DFT results

Li2GeN2 (space group P2_1/c)
functional: r²SCAN
volume: 10 Å³ per atom

HfV2O6 (space group Pbcn)
functional: HSE06
volume: 10 Å³ per atom

cobalt silicide (Co3Si) (space group P6_3/mmc), spin polarization neglected
functional: r²SCAN
volume: 10 Å³ per atom

ScNi5P2 (space group Immm)
functional: r²SCAN
volume: 12 Å³ per atom

B2 CaTl
functional: r2SCAN+rVV10
volume: 28 Å³ per atom
experiment: volume 28.47 Å³/atom (diffraction)

SbSe2 (space group C2/m)
functional: r2SCAN+rVV10
volume: 27 Å³ per atom

Zn2SiSe4 (space group I-4)
functional: r²SCAN
volume: 23 Å³ per atom

Mn5Ga2Si (space group I4/mmm)
functional: r²SCAN
volume: 13 Å³ per atom

calcium iridium silicide (CaIr3Si2) (space group Imma)
functional: r²SCAN
volume: 16 Å³ per atom

perovskite ErVO3
functional: r²SCAN
volume: 11 Å³ per atom

Ni4V6O15 (space group C2/c)
functional: r²SCAN
volume: 10 Å³ per atom

HfIrZn (space group Pnma)
functional: r²SCAN
volume: 17 Å³ per atom

titanium zinc oxide (Ti4Zn2O) (space group Fd-3m)
functional: r²SCAN
volume: 14 Å³ per atom

cadmium beryllium selenide (CdBe2Se3) (space group Fdd2)
functional: r2SCAN+rVV10
volume: 20 Å³ per atom

intermetallic Ni2TiIn (space group Fm-3m)
functional: revTPSS
volume: 14 Å³ per atom

LaGe (lanthanum monogermanide) (space group Cmcm)
functional: r²SCAN
volume: 27 Å³ per atom
experiment: volume 26.46 Å³/atom (diffraction)

Fe6Ge5 (space group C2/m)
functional: r²SCAN
volume: 13 Å³ per atom

beta-elemental tin
functional: r²SCAN
volume: 28 Å³ per atom
experiment: volume 27.06 Å³/atom (298 K, diffraction)

ZrZn (space group Pm-3m)
functional: r²SCAN
volume: 18 Å³ per atom
experiment: volume 18.56 Å³/atom (diffraction)

vanadium manganese boride (VMn2B4) (space group Immm)
functional: r²SCAN
volume: 8 Å³ per atom

K2AuBi (space group Cmcm)
functional: r²SCAN
volume: 35 Å³ per atom

holmium tantalum nitride (HoTa2N4) (space group Cmcm)
functional: r²SCAN
volume: 12 Å³ per atom

Ag2AlBS4 (space group I-4)
functional: r²SCAN
volume: 19 Å³ per atom

Ba2OTe (space group P4/nmm)
functional: r²SCAN
volume: 32 Å³ per atom
experiment: volume 31.49 Å³/atom (200 K, diffraction)

scandium telluride (Sc5Te3) (space group P6_3/mcm)
functional: r²SCAN
volume: 23 Å³ per atom

Y3NTe3 (space group P21/c)
functional: r2SCAN+rVV10
volume: 28 Å³ per atom

chromium boride (Cr3B2) (space group P4/mbm), spin polarization neglected
functional: r²SCAN
volume: 9 Å³ per atom

hafnium zirconium nitride (HfZr5N4) (space group R-3m)
functional: r²SCAN
volume: 14 Å³ per atom

CsNaB10O14(OH)4 (space group Pc)
functional: r²SCAN
volume: 11 Å³ per atom

LaZn2PN4 (space group I-42m)
functional: r2SCAN+rVV10
volume: 12 Å³ per atom

LiNbO3-type manganese metastannate
functional: r2SCAN+U
volume: 12 Å³ per atom
experiment: MnSnO3 (R-3): volume 12.02 Å³/atom (diffraction)

K2CuCl4·2H2O (space group P42/mnm)
functional: r2SCAN+rVV10
volume: 16 Å³ per atom
experiment: volume 17.06 Å³/atom (diffraction)